First-principles data

- LiTa3 in Pm-3n: PET-OMat-S (machine-learned potential) bulk modulus 132 GPa
- ordered In3.5Al0.5N3Sb in Pm: PET-OMat-S (machine-learned potential) average volume per atom 20 Å^3/atom
- La2CoIn5Ga5 in I-4m2, -0.5% biaxial strain in the (100) plane: PBE average volume per atom 24 Å^3/atom
- Sn5CuO6 in P4mm, (001) in-plane biaxial strain of -2.4%: rev-vdW-DF2 average volume per atom 17 Å^3/atom
- GeMn4O7 in P63: r2SCAN max. atomic spin moment ms 4.490 μ_B
- Sr2CuCoO6 in P4/mmm, -2% uniaxial strain along [100]: PBEsol average DOS within approximately ±0.2 eV of the Fermi level 0.660 states/eV per atom, spin polarization around the Fermi energy -61.68 %, max. atomic spin moment ms 1.838 μ_B, energy relative to the unstrained structure 2.429 meV/atom, uniaxial stress (+ tensile, − compressive) -3.540 GPa
- Pb7Sn5Si4 in P3m1: PBE average DOS within approximately ±0.4 eV of the Fermi level 0.295 states/eV per atom
- TaPb2BiO6 in Fm-3m: PBE directionally averaged hole effective mass (harmonic mean) 0.327 m₀
- Al2GaBN4 in P-6m2, at 3 GPa: HSE06+D3(BJ) calculated band gap 3.2 eV
- EuSi2 in I41/amd: revPBE (remark: doubtful) average DOS within approximately ±0.2 eV of the Fermi level 0.567 states/eV per atom, spin polarization around the Fermi energy 51.95 %
- ordered In0.5Ga0.5As0.25P0.75 in Imm2, at 0.5 GPa: r2SCAN average DOS within approximately ±0.2 eV of the Fermi level 0.319 states/eV per atom
- MnO2 in P42nm, (001) in-plane biaxial strain of -3%: PBE directionally averaged hole effective mass (harmonic mean) 2.063 m₀, max. atomic spin moment ms 2.503 μ_B, avg. in-plane stress (+ = tension) -12.17 GPa [experimental value: unstrained MnO2 (P42/mnm): ordered moment = 2.34 μB (for Mn)]
- wurtzite ZnSe: MACE-MPA-0 (machine-learned potential) Voigt–Reuss–Hill shear modulus 25.91 GPa, E_VRH 67.78 GPa, elastic stiffness coefficient c11 95.74 GPa, elastic stiffness coefficient c12 46.48 GPa, elastic stiffness coefficient c13 33.33 GPa, elastic stiffness coefficient c33 111.5 GPa [experimental value: ZnSe (F-43m): shear modulus = 29.1 GPa, Young's modulus = 70 GPa (CVD material)]
- WHf2SiO8 in I-4m2: PBE (remark: without LO-TO splitting) highest phonon wavenumber at q = 0 (without LO–TO splitting) 901 cm^-1
- Co2OF2 in C2/m: rev-vdW-DF2 average volume per atom 14 Å^3/atom
- VTaSe5 in I4mm, at 1 GPa: PBE average volume per atom 37 Å^3/atom
- VN in F-43m: SevenNet-0 (machine-learned potential) (remark: without LO-TO splitting) highest phonon wavenumber at q = 0 (without LO–TO splitting) 337 cm^-1
- Ni6RhMg4P6 in Im-3m: PBE E_f -0.6 eV/atom
- PbBi2Ca in P4/mmm, ε_[100] = -0.5%, uniaxial: r2SCAN unit-cell parameter c 4.638 Å, calculated density 9.004 g/cm3, avg. NN distance rNN 3.455 Å, shortest Bi–neighbor distance in the first coordination shell 3.455 Å, longest Bi bond length in the first coordination shell 3.637 Å, ⟨ε⊥⟩ 0.211 %
- tetragonal perovskite TiBaO3, (001) in-plane biaxial strain of -1%: PBE (remark: doubtful) minimum optical phonon frequency ω_min at the Γ point (imaginary modes negative) 46.67 cm^-1
- ordered Sn0.25Si0.75 in Fmm2: PBE average volume per atom 25 Å^3/atom
- ZnCr2S4 in Fd-3m, on the lattice of CdCr2S4: r2SCAN avg. NN distance rNN 2.432 Å, average of the 4 shortest interatomic distances from the Zn site 2.418 Å
- Al3Cu2AgO6 in C2/m, (001) in-plane biaxial strain of -1.5%: PBEsol calculated minimum direct band gap 2.219 eV
- K2HgO2 in I4/mmm: PBE average volume per atom 22 Å^3/atom [experimental value: volume = 21.47 Å³/atom (diffraction)]
- Zn3PtSe3Te in P4/mmm: PBEsol (remark: doubtful) average DOS within approximately ±0.2 eV of the Fermi level 0.266 states/eV per atom
- ordered Cs0.5Rb1.5CrF6 in P-4m2: PBE+U max. atomic spin moment ms 2.010 μ_B
- MgPtHf4 in C2/m: LDA (remark: doubtful: it includes the strain energy of another functional's geometry) E_f -0.3 eV/atom
- Zn4Bi2S in P4/mmm: LDA average DOS within approximately ±0.2 eV of the Fermi level 0.273 states/eV per atom
- α-quartz SiO2 in P3221: PET-MAD-S 1.6 (machine-learned potential) average volume per atom 13 Å^3/atom [experimental value: volume = 12.56 Å³/atom (diffraction)]
- Nb2TaCO2 in Cm, +1.5% strain along [010], no Poisson relaxation: PBE calculated band gap 0.0 eV
- ordered In0.5Ga0.5S0.5Te0.5 in Pm, (001) in-plane biaxial strain of +0.8%: HSE06@PBE calculated minimum direct band gap 1.536 eV
- Cd2Zn2S3Se in P3m1, +1.2% uniaxial strain along [1-100]: PBE+D3(BJ) calculated band gap 0.9 eV